Computed values

| formula | symmetry | system | method | calculated lowest direct bandgap [eV] | measured |
|---|---|---|---|---|---|
| CaTlSeCl | R3m | on the lattice of CaTlSeBr | HISS | 3.663 | - |
| rhombohedral InGa₂AlO₆ | R3̄, #148 | +1.5% equibiaxial strain in (0001) | HLE16 | 3.397 | - |
| monoclinic CdInGaSe₂Te₂ | C2, #5 | [001] axis strained uniaxially by +1.2% | HSE06 | 1.762 | - |
| 4H-SiC | - | pressure: 15 GPa | QSGW | 4.804 | SiC (cubic, F-43m) at ambient pressure: smallest direct gap = 6.0 eV (300 K) |
| hexagonal Mg₂CdO₃ | P6̄m2, #187 | - | AM05 | 1.295 | - |
| rhombohedral CaIn₂TiO₆ | R3, #146 | pressure: 9 GPa | DD-r²SCANH | 5.555 | - |
| Mg2GeSiAs4 | I-4 | on the lattice of Mg2SnSiAs4 | HSE06 | 1.597 | - |
| trigonal La₆Cu₂SiGeSe₁₄ | P3, #143 | [11̄00] axis strained uniaxially by -1.2% | r²SCAN | 1.779 | - |
| rhombohedral CdSnO₃ | - | [112̄0] axis strained uniaxially by -0.75% | evGW0@r²SCAN | 2.795 | unstrained CdSnO3 (ilmenite, R-3): band gap = 3.07 eV |
| rhombohedral CsYSe₂ | R3̄m, #166 | - | r²SCAN | 2.930 | - |
| GaS | R-3m | +1.5% shear strain between [11-20] and [0001] | r²SCAN+D3(BJ) | 2.101 | GaS (3-layer polytype, R-3m): band gap = 2.55 eV (film, room-temperature photoluminescence) |
| tetragonal GaAl₂P₂Sb | I4̄m2, #119 | pressure: 1 GPa | HSE06 | 1.762 | - |
| monoclinic InGaSb₂ | Cm, #8 | - | M05 | 0.920 | Ga0.5In0.5Sb (alloy, F-43m): band gap = 0.34 eV |
| Cs2SrMg2S4 | C2/m | +1.6% biaxial strain in the (001) plane | r²SCAN | 3.279 | - |
| monoclinic Pb₄Cd₂S₃Se₃ | C2/m, #12 | +2.25% strain along [010], no Poisson relaxation | GW (G0W0 from r²SCAN) | 1.154 | - |
| K3CuC4N4 | R3c | - | M06-SX | 5.912 | - |
| orthorhombic BaCaLa₂O₅ | Immm, #71 | - | GGA-PBEsol | 2.383 | - |
| triclinic CsSiSe₃ | P1̄, #2 | - | HSE06 | 2.574 | - |
| tetragonal MgCd₂S₂Se | I4̄m2, #119 | using the MgZn₂S₂Se cell parameters | LDA | 1.567 | - |
| trigonal CaAl₂C₂ | P3̄m1, #164 | - | HSE06 | 2.770 | - |
| orthorhombic La₂Br₄ICl | Amm2, #38 | pressure: 1 GPa | HSE06 | 3.334 | - |
| monoclinic RbC₂O₂ | C2/m, #12 | using the CsC₂O₂ cell parameters | AM05 | 2.783 | - |
| tetragonal GaAl₂P₃ | I4̄m2, #119 | pressure: 0.5 GPa | HSE06 | 2.619 | - |
| B8 MgTe | - | +1.5% equibiaxial strain in (0001) | LDA (VWN) | 1.379 | unstrained MgTe (F-43m): band gap = 3.5 eV (quoted in the Experimental column of Table 1) |